First-principles data

cubic Laves phase ScIr2, Pt on the Ir site, x_Pt = 25%
functional: GGA-PBE
density of states within about 0.4 eV of the Fermi energy: 0.847 states/eV per atom

monoclinic Hf5ZrN4 in Pm, #6
functional: r²SCAN
ΔEf: -1.68 eV per atom

rhombohedral diantimony tritelluride in R-3m, #166, 2D slab, thickness 1 layer
functional: HSE
valence band maximum below the vacuum level: 5.11 eV

tetragonal GaAl6BP8 in P-42m, #111, neutral Al monovacancy (site 2 of 3), 32-atom supercell
functional: PBEsol0
remark: doubtful: the moment doesn't fit the electron count, so bands are partly filled on this k-mesh
computed largest spacing between adjacent energy levels near the Fermi level: 1.050 eV
computed E_LUMO − E_HOMO: 0.000 eV
total magnetic moment per cell: 0.750 μ_B
largest atomic spin magnetic moment: 0.077 μ_B

hexagonal SnGe in P63mc, #186, neutral Sn monovacancy, 36-atom supercell
functional: GGA-PBEsol
mean outward relaxation of the nearest neighbours around the defect: -0.576 Å
largest host-atom relaxation distance: 0.684 Å

rhombohedral TaNbCN in R3m, #160
functional: GGA-PBE
density of states within about 0.2 eV of the Fermi energy: 0.292 states/eV per atom
Fermi-surface average of vF: 7.681 10⁵ m/s

monoclinic OsFe2NiB4 in Pm, #6
functional: MS2
remark: doubtful: it includes the strain energy of another functional's geometry
ΔEf: -0.16 eV per atom

PbSiCS in R3m, sheet, 1 layer
functional: PBEsol+D3
remark: doubtful
valence band maximum below the vacuum level: 4.27 eV

cubic Ga4AsP3 in P-43m, #215
functional: PET-OMAD-S (machine-learned potential)
incompressibility: 74 GPa

InGa2P2As in Imm2, (100) surface, 4.0 Å film
functional: HSE06@PBE
computed VBM–CBM gap: 2.47 eV

hexagonal hafnium(IV) carbide(11-20) slab in P63mc, #186, 7.6 Å thick film
functional: GGA-PBEsol
WF: 3.75 eV
measured: HfC (Fm-3m): work function = 4.63 eV

hexagonal Sr2PtAgAs2 in P-6m2, #187
functional: GGA-PBEsol
lattice parameter a: 4.341 Å
length of lattice vector c: 8.725 Å

Zr2Ti2GaAl3 in P2/m
functional: MACE-MPA-0 (machine-learned potential)
incompressibility: 112 GPa

rhombohedral scandium orthoaluminate in R32, #155, Zn on the Al site, 1 of 8 replaced
functional: GGA-PBEsol
total magnetic moment per cell: 1 μ_B
largest atomic spin magnetic moment: 0.101 μ_B

hexagonal plumbous iodide in P63mc, #186, 2D slab, layer count 2
functional: PET-MAD-S 1.6+D3(BJ) (machine-learned potential)
energy of cleavage: 0.19 J/m2

GaSb in I-4m2, neutral Sb vacancy, 32-atom cell
functional: GGA-PBE
density of states within about 0.4 eV of the Fermi energy: 0.446 states/eV per atom

tetragonal dimanganese antimonide(100) slab in P4/nmm, #129, 9.7 Å thick film
functional: GGA-PBEsol
remark: not the ground state
γ_surf: 1.46 J/m2

rhombohedral Cd5SSe2Te2(11-20) slab in R3m, #160, 8.9 Å thick film
functional: GGA-PBEsol
valence band maximum below the vacuum level: 5.59 eV

monoclinic In5GaSe6 in Cm, #8, 2D slab, layer count 2
functional: HSE06@PBE
computed VBM–CBM gap: 1.64 eV

WP in P-6m2, neutral P vacancy, 36-atom cell, P-rich
functional: SevenNet-0 (machine-learned potential)
formation energy: 2.06 eV

monoclinic ScGaO3 in C2/m, #12
functional: GGA-PBE
average volume per atom: 12.1 Å³/atom

monoclinic Ga5P4As in Cm, #8
functional: GGA-PBE
average volume per atom: 21.4 Å³/atom

monoclinic Mo2SeTe3 in Pm, #6
functional: MS2
density of states within about 0.4 eV of the Fermi energy: 0.311 states/eV per atom

MnP-type CrP in Pnma, (100) surface, 10.6 Å film
functional: GGA-PBEsol
remark: doubtful
average nearest-neighbor distance: 2.290 Å
slab thickness d between the centres of the outermost atoms: 9.669 Å
minimum nearest-neighbour distance: 2.251 Å